When GeSe in R-3m (on the lattice of GeTe) is calculated with HSE06 hybrid DFT, the calculated minimum vertical band gap is 0.798 eV. In experiments on unstrained GeSe (Pnma), the smallest direct gap is 1.15 eV (single crystal, room-temperature absorption). We ran optB86b-vdW on Sr2Ni3 in Immm (remark: doubtful: it includes the strain energy of another functional's geometry) and found that its formation energy per atom is -0.05 eV/atom. When GaAl2N3 in Imm2 (at 3 GPa) is calculated with DFT (PBEsol), the volume is 10.6 Å^3/atom. We ran HSE06 hybrid DFT on monoclinic AgCdAlS3 in #8 and found that its calculated energy gap is 2.01 eV. We ran PET-OMAD-S (machine-learned potential) on monoclinic NbSi3C3Sn in #6 and found that its bulk elastic modulus is 118 GPa. We ran PET-OMat-S (machine-learned potential) on PtZn2Ga in P63/mmc and found that its shear modulus (VRH average) is 37.85 GPa, its Hill Young's modulus EH is 102.2 GPa, its C11 is 187.1 GPa, its C12 is 114.1 GPa, its C13 is 60.98 GPa and its C33 is 180.4 GPa. When Ba2SnSbO6 in Fm-3m is calculated with N12-SX, the calculated energy gap is 0.00 eV. We ran r²SCAN+SOC on tetragonal HfMoNb2Ge2 in #107 and found that its formation energy per atom is -0.37 eV/atom. We ran MACE-MPA-0 (machine-learned potential) on tetragonal Ba2IrO4 in #139 (-1.5% uniaxial strain along [110]) (remark: without LO-TO splitting) and found that its highest optical phonon frequency at Γ is 504 cm⁻¹. We ran DFT-LDA on trigonal Ga3PSb2 in #156 and found that its formation energy per atom is -0.18 eV/atom. When trigonal Au2Se in #164 is calculated with rSCAN, the volume is 20.2 Å^3/atom. When orthorhombic LaZnAl in #46 is calculated with vdW-DF2, the electronic density of states near the Fermi level (within about 0.2 eV) is 0.465 states/eV per atom.